| formula | symmetry | case | theory | remark | result | measured |
|---|---|---|---|---|---|---|
| NiC4N2H8O4 | C2/m | 2D slab, 2 monolayers | r2SCAN | - | electron affinity 3.09 eV | - |
| fct CoPt | - | - | HSE03 | doubtful: it relaxed to a cell whose proportions differ from the given one's by over 8% | density of states N(E) averaged over approximately EF ± 0.4 eV 0.350 states/eV per atom; spin polarisation near the Fermi level -40.24 %; largest atomic spin magnetic moment 2.464 Bohr magnetons | ordered moment = 1.7 μB (for Co, on a powder) |